Computed values

Within rVV10, Sn2AsPCl2 (Pm) is found to have a heat of formation of -0.45 eV per atom.

Within r2SCAN, the LaScTe (100) surface (P4/nmm) (8.9 Å film) is found to have a D(E) averaged from about 0.2 eV below to about 0.2 eV above EF of 0.915 states/eV per atom.

Within LAK, a 2D sheet of GeBi2SeTe3 (R3m) (1 layer) is found to have a calculated minimum vertical band gap of 0.854 eV.

A neutral Pb-site vacancy (VPb) in SnPbSi6 (R3m) (32-atom cell, from the pure elements) was studied in MACE-MPA-0 (machine-learned potential), where its E_f equals 0.41 eV.

Within PET-OMat-S (machine-learned potential), a substitutional Zn impurity at the In site (ZnIn) (site 3 of 3) in In3GaO6 (R3) (1 in 12) is found to have an energy of substitution of 1.57 eV.

Within vdW-DF-cx, the trigonal LN (11-20) surface (7.7 Å film) is found to have a VBM depth below vacuum of 7.07 eV.

The (110) surface of NbC (F-43m) (10.3 Å film) was studied in revPBE, where its workfunction equals 3.73 eV. When NbC (Fm-3m) is measured, the work function is 3.8 eV.

Ta3Co2WMo3 (R3) was studied in MACE-MPA-0 (machine-learned potential), where its average volume per atom equals 15.5 Å3/atom.

A 2D sheet of SbTaSe4 (Cm) (1 layer) was studied in r2SCAN, where its calculated bandgap equals 0.00 eV.

Within rVV10, a neutral Au-site vacancy (VAu) in AuSb2GaTe5 (P3m1) (36-atom cell) is found to have a D(E) averaged from about 0.4 eV below to about 0.4 eV above EF of 0.452 states/eV per atom.

Within LDA, a neutral vanadium-site vacancy (v_V) in MoVS2Te2 (P3m1) (24-atom cell, from the pure elements) (remark: doubtful: it includes the strain energy of another functional's geometry) is found to have an E_f of 2.85 eV.

the wurtzite aluminum nitride (10-10) surface (16.2 Å film) was studied in RPBE, where its calculated bandgap equals 2.76 eV. Measurements on bulk AlN (wurtzite, P63mc) find a band gap of 6.2 eV (300 K, direct).

Within SevenNet-l3i5 (machine-learned potential), Sc3CdC (Pm-3m) is found to have a G_VRH of 45.60 GPa, a VRH Young's modulus of 117.2 GPa, a C11 of 174.6 GPa, a C12 of 48.96 GPa and a C44 of 36.73 GPa.

Within PBEsol, a substitutional Hf impurity at the Nb site (HfNb) in TaNbC2 (P-6m2) (1 in 8) (remark: doubtful) is found to have a D(E) averaged from about 0.4 eV below to about 0.4 eV above EF of 0.369 states/eV per atom.

BaSr2Zr2Nb2O12 (R3m) was studied in PBEsol, where its average volume per atom equals 14.0 Å3/atom.

the W4Mo (100) surface (C2/m) (12.9 Å film) was studied in PBEsol, where its D(E) averaged from about 0.2 eV below to about 0.2 eV above EF equals 0.724 states/eV per atom.

Within HSE03, lanthanum oxyiodide (LaOI) (P4/nmm) is found to have a calculated bandgap of 4.29 eV. Measurements on it find a band gap of 4.82 eV (powder, diffuse reflectance).

Within PBE, the AgCuCl2 (11-20) surface (P3m1) (7.9 Å film) is found to have a VBM depth below vacuum of 5.44 eV.

Within LDA, the (110) surface of zinc-blende GaP (F-43m) (3.9 Å film) is found to have a conduction band minimum below the vacuum level of 3.98 eV. As measured, the (110) surface of GaP (F-43m) has an electron affinity of 3.45 eV (single crystal, (110) face, cleaved surface, approximate preliminary value, photoemission).

half-Heusler HfPtGe (F-43m) was studied in PET-MAD-S 1.6 (machine-learned potential), where its longitudinal wave speed cL in a polycrystal equals 4.204 km/s, its polycrystalline transverse sound velocity equals 2.062 km/s and its ΘD (elastic) equals 257.8 K.

IrNi2CuPtAl5 (Cm) was studied in PBEsol, where its average bond length from Cu to its 10 closest atoms equals 2.568 angstrom and its average bond length from Pt to its 10 closest atoms equals 2.603 angstrom.

Sb substituting for Zn in Cd3ZnS4 (P3m1) (under -2.4% of biaxial strain in the (0001) plane (on the ordered crystal's own axes), 1 in 4) was studied in LDA, where its energy of substitution equals 2.97 eV.

A substitutional Bi impurity at the S site (BiS) in 2H-molybdenum disulphide (under +3.6% of biaxial strain in the (0001) plane, 1 in 16) was studied in PBE+D3(BJ) (remark: doubtful: the moment doesn't fit the electron count, so bands are partly filled on this k-mesh), where its net spin magnetisation per cell equals 0.809 μB and its maximum local spin moment equals 0.133 μB.

A neutral Ta-site vacancy (VTa) (next to 3 C and 1 N) in Ta2CN (P3m1) (36-atom cell, from the pure elements) was studied in PBE, where its E_f equals 3.29 eV.

A substitutional Ti impurity at the W site (TiW) (next to 2 C and 4 N) in Nb2W2CN3 (Pm) (1 in 6) was studied in PBE (remark: doubtful: it includes the strain energy of another functional's geometry), where its energy of substitution equals -2.57 eV.

CoNiAl2 (P4/mmm) was studied in PBE, where its D(E) averaged from about 0.4 eV below to about 0.4 eV above EF equals 0.551 states/eV per atom.

A substitutional Sb impurity at the Sn site (SbSn) in tetragonal stannous oxide (1 in 16) was studied in LDA, where its D(E) averaged from about 0.4 eV below to about 0.4 eV above EF equals 0.067 states/eV per atom.

Within PBEsol, the AuAg3 (0001) surface (P6_3/mmc) (9.4 Å film) is found to have a workfunction of 4.68 eV.

Within PBE, SnPb2Ge3 (I-4m2) is found to have an a-axis lattice constant of 4.502 angstrom, a lattice parameter c of 19.17 angstrom, a density of 6.420 g/cm³, a mean nearest-neighbor separation of 2.749 angstrom and a min. internuclear distance of 2.721 angstrom.

Within PET-MAD-S 1.6 (machine-learned potential), Cd10SeSTe8 (Cm) is found to have a polycrystalline transverse sound velocity of 1.506 km/s and a ΘD (elastic) of 156.5 K.

zinc silicon nitride (ZnSiN2) (R-3m) was studied in PBE (remark: doubtful: it includes the strain energy of another functional's geometry), where its heat of formation equals -0.31 eV per atom.

Within r2SCAN+D3(BJ), a 2D sheet of Bi2Sb2SeTeS4 (remark: doubtful) is found to have a VBM depth below vacuum of 5.64 eV.